Computed values

GGA-PBEsol gives chalcopyrite magnesium silicon nitride (I-42d) (at p = 20 GPa) a calculated smallest direct gap of 3.577 eV. Measurements on MgSiN2 (Pna21) find a smallest direct gap of 6.35 eV (film, optical transmittance).

GGA-PBEsol gives KSbSe₂ (R-3m) (remark: doubtful) a hole mass (harmonic mean over directions) of 1.088 m_e.

EAM (force field) predicts that Pt₂AuCu (P4/mmm) has a lowest optical phonon at the zone centre (negative if imaginary) of 73.51 cm⁻¹.

PET-OMat-S+D3(BJ) (machine-learned potential) predicts that 3R-tungsten disulphide (R3m) (-0.5% uniaxial strain parallel to [11-20]) has a volume of 18 Å³/atom. Experiment gives unstrained WS2 (R3m) a volume of 17.74 Å³/atom (diffraction).

PET-OMat-S (machine-learned potential) predicts that Ga4AlAs5 (Imm2) has a lowest optical phonon at the zone centre (negative if imaginary) of 61.09 cm⁻¹, a mean lattice thermal conductivity at 300 K of 23.49 W/(m K) and a mean lattice thermal conductivity at 300 K with a single isotope of each element of 23.79 W/(m K).

M08-HX gives CsC₂N₂Br (R-3m) a calculated smallest direct gap of 8.997 eV.

optB88-vdW gives Sn2SSeTe2 (P3m1) a lowest optical phonon at the zone centre (negative if imaginary) of 23.62 cm⁻¹.

optB88-vdW predicts that Co₂In₂Ge (P-3m1) has a volume of 16 Å³/atom.

GGA-PBEsol predicts that SrCa2Au (P4mm) has a lowest optical phonon at the zone centre (negative if imaginary) of 70.30 cm⁻¹, a resistivity from phonons at 300 K (in the basal plane) of 17.18 μΩ cm, a resistivity from phonons at 300 K (along c) of 15.91 μΩ cm, an electron-phonon coupling constant λ of 0.182 and an electrons' mean free path at 300 K of 13.04 nm.

WC gives Nb2Pd3 (Immm) (+3% uniaxial strain along [010]) a density of states within about 0.2 eV of the Fermi level of 0.737 states/eV per atom.

HSE predicts that AgSnSb (F-43m) has a formation energy of 0.1 eV/atom.

r²SCAN predicts that Rh₃CoGa₂ (P-3m1) has a lowest optical phonon at the zone centre (negative if imaginary) of 130.2 cm⁻¹.

LDA gives ZrTa₂C (Cmmm) a formation energy of -0.4 eV/atom.

r²SCAN predicts that HgCdSTe (R3m) has a density of 6.426 g/cm³, a mean distance to the nearest neighbour of 2.626 Å, a lattice constant a of 4.423 Å, a lattice constant c of 21.63 Å and a mean distance from the Hg site to its 4 nearest neighbours of 2.701 Å.

rVV10 predicts that GaCl2I (C2/m) (at 4.5 GPa) (remark: without LO-TO splitting) has a highest zone-center phonon frequency of 397 cm-1.

PET-MAD-S 1.6 (machine-learned potential) gives GeSn5C2 (R3m) a lowest optical phonon at the zone centre (negative if imaginary) of 13.63 cm⁻¹.